{"compound": "B3 P1 S3", "space_group": "C222₁, orthorhombic", "system": "carriers: holes", "method": "HSE06 with spin-orbit coupling where it matters, averaged at 300 K, over all directions", "average hole effective mass (HSE06) [m_e]": 0.74}
{"compound": "Bi3 Br2 Sb2", "space_group": "R3̄m, rhombohedral", "method": "RPBE", "remark": "on (0001)", "potential of zero charge (RPBE) [V]": 0.14, "areal double-layer capacitance Cdl from DFT-RPBE [μF/cm²]": 13.3}
{"compound": "Ag2 Se6 Ta3", "space_group": "Cmc2₁, orthorhombic", "system": "spin polarization neglected", "method": "r2SCAN meta-GGA", "V/N [Å³ per atom]": 22.0}
{"compound": "Ti7MoN8", "space_group": "P4/mmm", "method": "r2SCAN meta-GGA", "heat of formation [eV/atom]": -1.72}
{"compound": "Bi2 Ge2 S5", "space_group": "P3̄m1, trigonal", "method": "r²SCAN+D4", "density ρ [g cm⁻³]": 5.65, "energy relative to competing phases [meV atom⁻¹]": 90}
{"compound": "B1 Nb1 W2", "space_group": "Cmcm, orthorhombic", "method": "DFT (PBEsol)", "G-modulus [GPa]": 175, "Young's modulus E [GPa]": 439}
{"compound": "Ni3In2Sb", "space_group": "Cmcm", "method": "r2SCAN meta-GGA", "V/N [Å³ per atom]": 17.1}
{"compound": "MgTa2O6", "space_group": "R3", "method": "r2SCAN meta-GGA", "V/N [Å³ per atom]": 12.1, "measured": "MgTa2O6 (P42/mnm): volume 11.38 Å³/atom (diffraction)"}